Computed values

* Cd$_2$SrC$_3$N$_6$ [#12]: PET-OMAD-S (machine-learned potential) bulk modulus B$_0$ 79 GPa
* V$_4$IBr$_7$ [#156]: rVV10 (remark: not the ground state) bulk modulus B$_0$ 26 GPa
* Sn$_3$Si$_6$C [#8]: PET-MAD-S 1.6 (machine-learned potential) bulk modulus B$_0$ 79 GPa
* SnPdAu [#44]: MACE-MPA-0 (machine-learned potential) bulk modulus B$_0$ 67 GPa
* PdCaGeSi$_2$ [#107]: GGA-PBEsol bulk modulus B$_0$ 94 GPa
* Na$_5$H$_4$Cl [#71]: HSE bulk modulus B$_0$ 24 GPa
* In$_2$Cu$_4$TiHf [#123]: GGA-PBEsol bulk modulus B$_0$ 137 GPa
* Sc2CoPd [P4/mmm]: HSE bulk modulus B$_0$ 102 GPa
* BiZnMgK$_3$O$_6$ [#5]: GGA-PBEsol bulk modulus B$_0$ 90 GPa
* La2CoSn [R3m]: PET-OMat-S (machine-learned potential) bulk modulus B$_0$ 30 GPa
* GeHf$_3$O$_8$ [#10]: GGA-PBEsol bulk modulus B$_0$ 228 GPa
* Ba2HfPtO6 [Fm-3m]: MACE-MPA-0 (machine-learned potential) bulk modulus B$_0$ 164 GPa
* GaIn$_4$As$_5$ [#44]: PET-OMat-S (machine-learned potential) bulk modulus B$_0$ 50 GPa
* AlMo$_6$Ge [#200]: HSE bulk modulus B$_0$ 256 GPa
* SnRbH [#40]: GGA-PBEsol bulk modulus B$_0$ 14 GPa
* TlMgRbF$_4$ [#107]: GGA-PBEsol bulk modulus B$_0$ 42 GPa
* Li$_3$SbSe$_2$S$_2$ [#42]: PET-OMat-S+D3(BJ) (machine-learned potential) bulk modulus B$_0$ 32 GPa
* Ga$_2$AgLiSe$_4$ [#82]: HSE bulk modulus B$_0$ 46 GPa
* CoAl [R-3m]: r²SCAN bulk modulus B$_0$ 200 GPa; vs measured: CoAl (Pm-3m): bulk modulus = 162 GPa
* KInSe [Cmcm]: PET-OMat-S (machine-learned potential) bulk modulus B$_0$ 24 GPa
* SnMn$_3$Nb$_2$ [#166]: MACE-MPA-0 (machine-learned potential) bulk modulus B$_0$ 143 GPa
* Cu$_2$AuAgCa$_2$Si$_4$ [#21]: HSE bulk modulus B$_0$ 91 GPa
* Ti$_2$ZrScP$_2$ [#107]: PET-OMat-S (machine-learned potential) bulk modulus B$_0$ 132 GPa
* Mo$_3$V$_3$Ge$_2$Si [#189]: SevenNet-0 (machine-learned potential) bulk modulus B$_0$ 194 GPa
* AlGaInAs$_3$ [#20]: MACE-MPA-0 (machine-learned potential) bulk modulus B$_0$ 62 GPa
* Rb$_3$I$_2$Cl [#63]: PET-OMAD-S (machine-learned potential) bulk modulus B$_0$ 11 GPa
* Cu$_2$W$_3$ [#139]: GGA-PBEsol bulk modulus B$_0$ 251 GPa
* Ru3Ga [I4/mmm]: GGA-PBEsol bulk modulus B$_0$ 275 GPa
* Ba2ScAuO4 [P4/mmm]: MACE-MPA-0 (machine-learned potential) bulk modulus B$_0$ 86 GPa
* AlNiAuTi [#216]: GGA-PBEsol bulk modulus B$_0$ 168 GPa
* SnSbAsO$_6$ [#149]: HSE bulk modulus B$_0$ 117 GPa
* IrLuSi$_3$ [#107]: PET-OMat-S (machine-learned potential) bulk modulus B$_0$ 132 GPa